Simulation summary

rhombohedral PtAl (space group R$\bar{3}$m) by SevenNet-l3i5 (machine-learned potential) => elastic constant C44 57.12 GPa, Poisson's ratio (Hill average) 0.434, longitudinal speed of sound in a polycrystal 4.049 km/s, transverse speed of sound in a polycrystal 1.384 km/s, elastic Debye temperature 188.9 K
tetragonal AgGaTe$_2$ (space group P$\bar{4}$m2) by r2SCAN0 => volume 30.3 Å³/atom; vs measured: AgGaTe2 (I-42d): volume = 29.51 Å³/atom (diffraction)